| compound | symmetry | case | method | cell volume per atom [Å3/atom] | experiment |
|---|---|---|---|---|---|
| ZrPt8 | I4/mmm | - | DFT-r2SCAN | 15.8 | - |
| orthorhombic KAsHf₂O₆ | No. 38 | - | PET-OMat-S (machine-learned potential) | 14.1 | - |
| hexagonal Cu₅Mo | No. 189 | - | TM | 12.1 | - |
| tetragonal ZnHg₂S₂Se | No. 107 | - | OFR2 | 20.3 | - |
| Sc8Ge4O | R-3m | at 5 GPa | MACE-MPA-0 (machine-learned potential) | 18.6 | - |
| CrB-type ScSi | Cmcm | at 8 GPa | DFT-r2SCAN | 17.0 | - |
| orthorhombic Cu₂Ca₃O₅ | No. 71 | (010) plane strained biaxially by -0.5% | DFT-r2SCAN | 12.1 | - |
| monoclinic InNb₂O₆ | No. 12 | - | DFT-r2SCAN | 13.5 | - |
| monoclinic Rh₂MnSO₈ | No. 10 | - | MACE-MPA-0 (machine-learned potential) | 10.3 | - |
| monoclinic TaZrSc₂N₄ | No. 10 | - | DFT-r2SCAN | 11.3 | - |
| trigonal Ta₂SrO₆ | No. 162 | (101̄0) plane strained biaxially by -1.2% | MS0 | 14.3 | unstrained Ta2SrO6 (Pnma): volume 13.12 Å³/atom (diffraction) |
| hexagonal La₂O₃ | No. 164 | - | DFT (LDA) | 15.8 | La2O3 (Ia-3): volume 18.62 Å³/atom (diffraction) |
| trigonal InBP₂ | No. 156 | (0001) plane strained biaxially by +0.75% | PET-OMat-S (machine-learned potential) | 18.3 | - |
| CaZn | Pnma | - | MACE-MPA-0 (machine-learned potential) | 26.5 | - |
| monoclinic Ru₃Mg₂O₈ | No. 12 | - | DFT-r2SCAN | 10.9 | - |
| cubic SrGeCl₆ | No. 225 | - | PBEsol+D3(BJ)-ATM | 33.1 | - |